1. GaSe in Cm: rVV10 bulk modulus B 31 GPa [expt.: GaSe (P-6m2): bulk modulus 34 GPa (give or take 2, by compression)]
2. B19 TiAu(100) slab in Pmma, 4.6 Å thick film: HSE12s (remark: doubtful: it includes the strain energy of another functional's geometry) surface energy per unit area 1.4 J m⁻²
3. cubic zirconium dodecaboride (ZrB12) in Fm-3m: r2SCAN+SOC ΔEf -0.2 eV/atom
4. Sc3PdAl3Si2 in P-62m, (10-10) surface, 17.1 Å film: DFT (PBEsol) DOS near EF (about ±0.2 eV) 0.392 states/eV per atom
5. trigonal Mg2LaAs2 in P-3m1, substitutional Sr on the La site, 1/9 substitution: r2SCAN meta-GGA unit-cell edge length a 4.380 Å, c lattice constant 7.286 Å, doped-site bond distance d_avg, averaged over the 6 nearest neighbours 3.177 Å, change in average atomic volume 0.405 %
6. orthorhombic Sn2InSbTe5 in Cmc21, 2D sheet, 2-layer stack: rVV10 conduction band minimum below the vacuum level 3.9 eV
7. trigonal Zr2O in P-3m1: HSE12 calculated band gap 0.0 eV
8. rhombohedral ZnInPSe in R3m: DFT (PBEsol) calculated band gap 0.8 eV
9. monoclinic Sr3Cu2Ga7(100) slab in C2/m, 13.7 Å thick film: HSE06 hybrid DFT vacuum work function 3.1 eV
10. Pt3Si in C2/m: MS-PBEl DOS near EF (about ±0.4 eV) 0.344 states/eV per atom
11. chalcopyrite copper gallium selenide, substitutional vanadium on the Cu site, 1/10 substitution: DSH (remark: doubtful) calculated largest eigenvalue gap in the neighborhood of the Fermi level 1.079 eV [expt.: undoped CuGaSe2 (I-42d): band gap 1.7 eV (experimental value quoted from Samanta)]
12. Ba5SSe4 in Immm, P substituting for Se (site 2 of 2), 1 in 20: optB88-vdW total spin magnetic moment of the cell 1 μ_B, largest local spin magnetic moment μ_spin 0.638 μ_B
13. monoclinic NbVO5 in C2, neutral O vacancy (site 1 of 6), 28-atom supercell: DD-r2SCANH calculated gap between the highest occupied and lowest unoccupied levels 2.475 eV
14. Ba4SbTe2Br in I4/mmm, (100) surface, 10.3 Å film: HSE06 hybrid DFT calculated minimum direct band gap 1.296 eV
15. monoclinic CoRhAs2(010) slab in P21/m, 3.5 Å thick film: DFT (PBEsol) surface energy per unit area 0.7 J m⁻²
16. rhombohedral ordered Sc0.5Al0.5N in R3m, neutral N vacancy (next to 3 Al and 1 Sc), 32-atom cell, chemical potentials of the pure elements: r2SCAN meta-GGA E_form 4.8 eV
17. tetragonal Hf4CN(110) slab in I41md, 5.3 Å thick film: DFT (PBEsol) vacuum work function 3.5 eV
18. tetragonal BaZn2AlGe in I4mm, neutral Zn vacancy, 25-atom supercell: r2SCAN meta-GGA average outward breathing displacement of the defect's nearest neighbours 0.114 Å, largest atomic shift in the host crystal 0.203 Å
19. Nb2VC2, film, in (001) orientation,, roughly 11 angstroms thick, using the ordered phase's crystallographic axes: MS-B86bl DOS near EF (about ±0.2 eV) 0.599 states/eV per atom
20. tetragonal PtCu3 in I4/mmm, substitutional Au on the Cu site (site 2 of 2), 1/24 substitution: HSE12s DOS near EF (about ±0.4 eV) 0.230 states/eV per atom
21. orthorhombic CeNiSi4 in Cmcm: DFT-LDA (remark: doubtful: the average over energy may be far from the value at the Fermi level itself, and can even change the other way) DOS near EF (about ±0.4 eV) 0.780 states/eV per atom
22. orthorhombic W3GeSi5 in Fmm2, substitutional Nb on the W site (next to 3 Ge and 7 Si), with 16.7% niobium: rVV10 DOS near EF (about ±0.4 eV) 0.220 states/eV per atom
23. orthorhombic CaTi2O4 in Cmcm, substitutional Cu on the Ca site, 1/6 substitution: r2SCAN meta-GGA unit-cell edge length a 3.038 Å, b lattice parameter 9.694 Å, c lattice constant 10.05 Å, doped-site bond distance d_avg, averaged over the 6 nearest neighbours 2.355 Å, change in average atomic volume -1.080 %
24. monoclinic BiSb3Te6 in P21/m: DFT (PBEsol) Debye temperature ΘD from the average sound velocity 108.6 K
25. rhombohedral ordered PbS0.2Te0.8(11-20) slab in R-3m, 6.7 Å thick film: HSE06 hybrid DFT conduction band minimum below the vacuum level 4.2 eV
26. trigonal Mg2Cd4SeTe5 in P3m1, substitutional I on the Te site (site 1 of 5), 1/15 substitution: PBEsol+D3 (remark: doubtful: the moment doesn't fit the electron count, so bands are partly filled on this k-mesh) total spin magnetic moment of the cell 0.543 μ_B, largest local spin magnetic moment μ_spin 0.060 μ_B
27. monoclinic Ba3Ga2Si4 in C2/m, substitutional Cu on the Ga site, 1/6 substitution: HISS DOS near EF (about ±0.4 eV) 0.328 states/eV per atom
28. Zr2InSn in P4/mmm, neutral Sn vacancy, 32-atom cell: r2SCAN+SOC DOS near EF (about ±0.4 eV) 0.565 states/eV per atom
29. monoclinic Sr4Mg4GaSiSn2 in Pm: DFT (PBEsol) (remark: doubtful) mixing energy relative to Sr2Mg2SiSn and Sr2Mg2GaSn in the P21/m structure -2.792 meV per atom
30. tetragonal Pt12PdIn3 in P4/mmm, neutral In vacancy (site 1 of 2), 32-atom cell, chemical potentials of the pure elements: DFT (PBEsol) E_form 2.9 eV
31. monoclinic BaSnPbTe3 in C2/m: r2SCAN meta-GGA directionally averaged hole effective mass (harmonic mean) 0.311 m_e, mixing energy relative to BaPb2Te3 and BaSn2Te3 in the P-3m1 structure 1.379 meV per atom
32. rhombohedral RhFeNi2O6 in R3, neutral antisite Fe on the Rh sublattice, 40-atom supercell: AK13 total spin magnetic moment of the cell 33 μ_B, largest local spin magnetic moment μ_spin 4.099 μ_B